## AgK3 in Fm-3m
r2SCAN results
interband ε2 (0.5 eV): 21
interband ε2 (0.75 eV): 29
interband ε2 (1 eV): 32
interband ε2 (1.25 eV): 16
interband ε2 (1.5 eV): 6.8
interband ε2 (2 eV): 1.6

## ZnIr3La2Ge4 in P-4m2
r2SCAN results
volume: 19.0 Å³/atom

## RuNiTi2 in P4/mmm
r2SCAN results
resistivity times mean free path along worst axis: 22.5 ×10⁻¹⁶ Ω m²

## Cu3Au2Si in Cm
r2SCAN results
formation energy: 0.03 eV/atom

## ScSbTe in I4/mmm
r2SCAN+rVV10 results
resistivity times mean free path along worst axis: 455 ×10⁻¹⁶ Ω m²

## C3H5N9 in P-1
r2SCAN+rVV10 results
electron effective mass: 3.00 m_e

## Fe3NaO5 in Pnnm
r2SCAN+U results
shear modulus: 63.6 GPa
Young's modulus: 164 GPa
Poisson ratio: 0.29
density: 4.61 g/cm³
hydrostatic bulk modulus: 129 GPa
universal anisotropy index: 0.45

## PuLaSr2O6 in P21/c
r2SCAN+U results
quadrupole coupling size (La): 32.0 MHz
highest NQR line (La): 6.62 MHz

## V2Sr2O7 in C2/m
r2SCAN results
gap slope with pressure: 11.9 meV/GPa
calculated gap slope with log volume: -0.72 eV
hydrostatic bulk modulus: 60.9 GPa

## FrCoCl3 in P63/mmc
r2SCAN+U+rVV10 results
sizes of spin moments (with spin-orbit coupling, Co): 2.66 μB

## PdRh3Ge2 in Pmc21
r2SCAN results
unscreened plasma energy of free electrons: 2.99 eV
least unscreened plasma energy over polarisations: 2.38 eV
lowest plasmon: 22.13 eV
plasmonic quality −ε1/ε2 at 633 nm: 0.10
sunlight absorbed by an opaque piece: 41 %
daylight through a 10 nm film: 24 %

## Al2CuW in Cmmm
r2SCAN results
mean Bader charge (W): -2.48 e
mean Bader charge (Cu): -0.60 e
mean Bader charge (Al): 1.54 e

## ErFe6Ge6 in P6/mmm
r2SCAN results
interband ε2 (0.5 eV): 52
interband ε2 (0.75 eV): 44
interband ε2 (1 eV): 36
interband ε2 (1.25 eV): 28
interband ε2 (1.5 eV): 27
interband ε2 (2 eV): 22

## WCs2Br2Cl4 in I4/mmm
r2SCAN+U+rVV10 results
hole mass (in the ab plane): 4.7 m_e
hole mass (along c): 18 m_e

## CrMgP2O7 in P-1
r2SCAN+U results
electrons per atom (filled shells, Cr 3d): 4.4
band centre from the valence band top (filled shells, Cr 3d): -1.32 eV
electrons per atom (filled shells, P 3p): 1.0
band centre from the valence band top (filled shells, P 3p): -7.40 eV
electrons per atom (filled shells, O 2p): 4.9
band centre from the valence band top (filled shells, O 2p): -5.27 eV

## Sb2Te2Se in R3m
GW (G0W0 from r2SCAN) results
calculated band gap: 0.61 eV
lab value: Sb2Te2Se (R-3m): band gap 0.34 eV (296 K, optical transmission)

## trigonal Se in P3121
GW (G0W0 from r2SCAN) results
calculated band gap: 1.66 eV
lab value: band gap 1.8 eV (0 K)

## quadruple perovskite CeCu3Fe4O12 in Im-3
r2SCAN+U results
nearest neighbours (Cu–O): 1.89 Å
nearest neighbours (Fe–O): 1.99 Å
nearest neighbours (Ce–O): 2.57 Å

## C15 Laves phase Ru2Gd
r2SCAN results
states at the Fermi level: 0.98 per eV per atom

## V2MoRu3 in P4/mmm
r2SCAN results
mean interband ε2 from 800 to 2500 nm: 61

## NaGa(SeO3)2 in Pnma
r2SCAN results
quadrupole coupling size (Ga): 10.7 MHz
highest NQR line (Ga): 5.35 MHz

## CoMgY2La in P4/mmm
r2SCAN results
mean Bader basin volume (La): 29.3 Å³
mean Bader basin volume (Y): 23.7 Å³
mean Bader basin volume (Mg): 40.9 Å³
mean Bader basin volume (Co): 29.9 Å³

## Al3Ga3Ti2 in Pmmm
r2SCAN results
states at the Fermi level: 0.54 per eV per atom

## MnAg3TlSe4 in P-43m
r2SCAN+rVV10 results
magnetic moment: 0.33 μB/atom